Experimentally, KCdCO3F (P-6m2) has an optical gap of 5.11 eV (powder, diffuse reflectance). When KCdCO3F (P-6m2) is calculated with PBE, the calculated lowest direct band-gap energy E_dir is 1.740 eV.

When BaSrZrSnO6 (No. 47) is calculated with PBE, the calculated lowest direct band-gap energy E_dir is 3.896 eV.

Experiment gives MgSiO3 (enstatite, Pbca) a band gap of 8.8 eV (300 K, normal-incidence specular reflectance). We ran r2SCAN on akimotoite (MgSiO3) (R-3) and found that its calculated lowest direct band-gap energy E_dir is 7.449 eV.

When rubidium lanthanum nickel oxide (RbLaNiO3) (No. 44) (under 2 GPa) is calculated with LAK, the calculated lowest direct band-gap energy E_dir is 1.210 eV.

As measured, BaSrTi2O6 (alloy, Pm-3m) has a smallest direct gap of 3.96 eV (film, optical transmittance). When BaSrTi2O6 (P4/mmm) (+1% uniaxial strain along [001], other dimensions held) is calculated with PBE, the calculated lowest direct band-gap energy E_dir is 1.997 eV.

Experimentally, BN (hexagonal (h-BN), P63/mmc) has a smallest direct gap of 6.45 eV (film, doped, 300 K, photocurrent excitation spectroscopy). We ran PBE0@PBE on boron nitride (No. 187) ((0001) plane strained biaxially by +1.6%) and found that its calculated lowest direct band-gap energy E_dir is 6.389 eV.

As measured, unstrained CuSbS2 (orthorhombic chalcostibite, Pnma) has a smallest direct gap of 1.41 eV (powder, UV-VIS-NIR diffuse reflectance). We ran PBEsol on CuSbS2 (Pnma) (+1% uniaxial strain along [001], other dimensions held) and found that its calculated lowest direct band-gap energy E_dir is 0.957 eV.

As measured, unstrained Ba2YNbO6 (Fm-3m) has a band gap of 3.8 eV (powder, diffuse reflectance). When double perovskite barium yttrium niobate ((110) plane strained biaxially by -0.75%) is calculated with PBE, the calculated lowest direct band-gap energy E_dir is 3.003 eV.

When AgAsNF (No. 160) is calculated with HSE06@PBE, the calculated lowest direct band-gap energy E_dir is 2.374 eV.

We ran HSE06 on Ge4SSe2Te (Pm) and found that its calculated lowest direct band-gap energy E_dir is 1.189 eV.

We ran HSE06@PBE on sodium hexafluoroindate (No. 225) (under 5 GPa) and found that its calculated lowest direct band-gap energy E_dir is 7.152 eV.

When Tl2LiSbI6 (No. 225) (in the Cs2LiSbI6 lattice) is calculated with LDA, the calculated lowest direct band-gap energy E_dir is 1.935 eV.

In experiments on unstrained AlSb (zincblende, F-43m), the smallest direct gap is 2.4 eV. When wurtzite aluminium antimonide (under biaxial strain of -4.5% in the (0001) plane, other dimensions fixed) is calculated with HSE06@PBE, the calculated lowest direct band-gap energy E_dir is 2.187 eV.

We ran PBE0@PBE on BaPbHf2O6 (P4/mmm) (-1% biaxial strain in the (001) plane) and found that its calculated lowest direct band-gap energy E_dir is 5.647 eV.

We ran LDA on WMoO6 (P4cc) and found that its calculated lowest direct band-gap energy E_dir is 0.778 eV.

We ran PBE+D3 on RbZnCO3F (No. 187) (in the KZnCO3F lattice) and found that its calculated lowest direct band-gap energy E_dir is 1.235 eV.

Experimentally, unstrained LaAlO3 (perovskite, R-3c) has a band gap of 5.6 eV. When cubic perovskite lanthanum aluminium oxide (uniaxially strained by +3% along [110], zero transverse strain) is calculated with HSE06, the calculated lowest direct band-gap energy E_dir is 4.705 eV.

In experiments on unstrained RbBr (rocksalt, Fm-3m), the band gap is 7.4 eV. When rubidium bromide (No. 221) ((001) plane strained biaxially by +2%) is calculated with GW (G0W0@PBE), the calculated lowest direct band-gap energy E_dir is 6.807 eV.

When sodium silver iodide (Na2AgI3) (No. 164) is calculated with HSE06@PBE, the calculated lowest direct band-gap energy E_dir is 3.592 eV.

When zirconium orthogermanate (No. 65) is calculated with GW (G0W0@PBE), the calculated lowest direct band-gap energy E_dir is 2.829 eV.

When Sr2ScTaO6 (C2/c) (+1% biaxial strain in the (001) plane) is calculated with PBE0, the calculated lowest direct band-gap energy E_dir is 5.843 eV.

We ran HSE06@PBE on SnSiO4 (No. 12) ((100) plane strained biaxially by +2%) and found that its calculated lowest direct band-gap energy E_dir is 4.540 eV.

We ran HSE06@PBE on zinc metasilicate (No. 155) ((0001) plane strained biaxially by -1%) and found that its calculated lowest direct band-gap energy E_dir is 5.836 eV.

When Mo4SSe7 (Cm) (at 1 GPa) is calculated with PBE+D3(BJ), the calculated lowest direct band-gap energy E_dir is 1.118 eV.

We ran PBEsol on Be2Zn2STe3 (No. 8) ((001) plane strained biaxially by +1%) and found that its calculated lowest direct band-gap energy E_dir is 1.266 eV.

Experiment gives unstrained SiO2 (P42/mnm) an optical gap of 8.75 eV (single crystal, 290 K, optical absorption threshold). When orthorhombic tridymite (silicon(IV) oxide) (No. 20) (uniaxial [100] strain of -0.75%) is calculated with PBE, the calculated lowest direct band-gap energy E_dir is 5.509 eV.

We ran r2SCAN on LiBiHf2O6 (Fm-3m) and found that its calculated lowest direct band-gap energy E_dir is 1.428 eV.

Measurements on unstrained CaLa2S4 (Th3P4 type, I-43d) find a band gap of 2.7 eV (powder). When CaLa2S4 (I-42d) (+2% biaxial strain in the (001) plane, other dimensions held) is calculated with HSE06@PBE, the calculated lowest direct band-gap energy E_dir is 3.390 eV.

When tin carbide (SnC7) (No. 215) is calculated with LDA, the calculated lowest direct band-gap energy E_dir is 1.447 eV.

When Mo4STe7 (No. 8) ((001) plane strained biaxially by +2%) is calculated with rev-vdW-DF2, the calculated lowest direct band-gap energy E_dir is 0.784 eV.

We ran HSE06@PBE on CuAu-ordered GaAlN2 (P-4m2) (-2% biaxial strain in the (001) plane) and found that its calculated lowest direct band-gap energy E_dir is 4.064 eV.

When CdSiN2 (No. 156) (in the ZnSiN2 lattice) is calculated with LDA, the calculated lowest direct band-gap energy E_dir is 0.292 eV.